First-principles data

orthorhombic AgCu2PS4 (space group Pmn2_1), Fe replacing Cu, 1 of 8 replaced
functional: r²SCAN
calculated largest energy gap near the Fermi level: 0.897 eV
calculated E_LUMO − E_HOMO: 0.897 eV

Mg5Zn3O8 (space group P2/m), Ca substituting for Mg (site 2 of 3), 1 in 10
functional: HSE06
calculated largest energy gap near the Fermi level: 4.606 eV
calculated E_LUMO − E_HOMO: 4.606 eV

cubic Gd2Sn2O7 (space group Fd-3m), Si replacing Sn, 1 of 8 replaced
functional: HSE06
calculated largest energy gap near the Fermi level: 4.496 eV
calculated E_LUMO − E_HOMO: 4.496 eV
total spin moment per cell: 56 Bohr magnetons
highest spin magnetic moment among all atomic sites: 6.926 Bohr magnetons
measured: undoped Gd2Sn2O7 (Fd-3m): band gap 4.9 eV (experimental value quoted from Pei et al.)

monoclinic Mg2ZrO4 (space group C2/m)
functional: PBEsol
calculated largest energy gap near the Fermi level: 3.875 eV
calculated E_LUMO − E_HOMO: 3.875 eV

triclinic SnO2 (space group P1)
functional: HSE06@PBE
calculated largest energy gap near the Fermi level: 3.972 eV
calculated E_LUMO − E_HOMO: 3.972 eV
measured: SnO2 (rutile, P42/mnm): band gap 3.6 eV (direct, low temperature)

orthorhombic Ag3PSe4 (space group Pmn2_1), Fe replacing P, 1 of 4 replaced
functional: DD-RSH-CAM
remark: doubtful: the moment doesn't fit the electron count, so bands are partly filled on this k-mesh
calculated largest energy gap near the Fermi level: 1.157 eV
calculated E_LUMO − E_HOMO: 0.000 eV
total spin moment per cell: 3.5 Bohr magnetons
highest spin magnetic moment among all atomic sites: 4.054 Bohr magnetons

rhombohedral ordered In0.25Ga0.75N (space group R3m), neutral In-on-Ga antisite (site 2 of 3), supercell of 32 atoms
functional: RS-DDH
calculated largest energy gap near the Fermi level: 1.638 eV
calculated E_LUMO − E_HOMO: 1.638 eV
measured: In0.25Ga0.75N (alloy, wurtzite, P63mc): band gap 2.71 eV (film, spectroscopic ellipsometry)

rhombohedral NaSr2TlCl6 (space group R3), In replacing Tl, 1 of 4 replaced
functional: HSE06
calculated largest energy gap near the Fermi level: 4.728 eV
calculated E_LUMO − E_HOMO: 4.728 eV

wurtzite InAs, Si replacing As, 12.5% Si-doped
functional: HSE06
calculated largest energy gap near the Fermi level: 0.294 eV
calculated E_LUMO − E_HOMO: 0.000 eV
measured: InAs (wurtzite, P63mc): band gap 0.48 eV (nanostructure, 10 K, polarized photocurrent spectroscopy)

Cd8STe7 (space group Amm2), Se substituting for Te (site 4 of 4), 1 in 14
functional: HSE06
calculated largest energy gap near the Fermi level: 1.414 eV
calculated E_LUMO − E_HOMO: 1.414 eV

cotunnite-type CaF2, Ba replacing Ca, 25% Ba-doped
functional: GLLB-SC
calculated largest energy gap near the Fermi level: 12.24 eV
calculated E_LUMO − E_HOMO: 12.24 eV
measured: undoped CaF2 (Fm-3m): band gap 11.6 eV

monoclinic MgCd2Zn2O5 (space group Cm), Hg replacing Zn (site 2 of 2), 1 of 6 replaced
functional: DD-r²SCANH
calculated largest energy gap near the Fermi level: 2.294 eV
calculated E_LUMO − E_HOMO: 2.294 eV

rhombohedral In2Ga6P7As (space group R3m), Cd replacing Ga (site 6 of 6), 1 of 18 replaced
functional: HSE06
calculated largest energy gap near the Fermi level: 1.607 eV
calculated E_LUMO − E_HOMO: 0.000 eV

orthorhombic Bi2TeO5 (space group Aem2), Ga replacing Te, 1 of 4 replaced
functional: r²SCAN
calculated largest energy gap near the Fermi level: 2.474 eV
calculated E_LUMO − E_HOMO: 0.305 eV
measured: undoped Bi2TeO5 (Aem2): band gap 3.21 eV

Mg2CdZnSe4 (space group P3m1), neutral O interstitial, 32-atom cell
functional: r²SCAN+rVV10
calculated largest energy gap near the Fermi level: 1.892 eV
calculated E_LUMO − E_HOMO: 1.892 eV

rhombohedral CaMgSc4O8 (space group R3m), Cd replacing Sc (4-fold site), 1 of 16 replaced
functional: optB88-vdW
calculated largest energy gap near the Fermi level: 3.856 eV
calculated E_LUMO − E_HOMO: 0.000 eV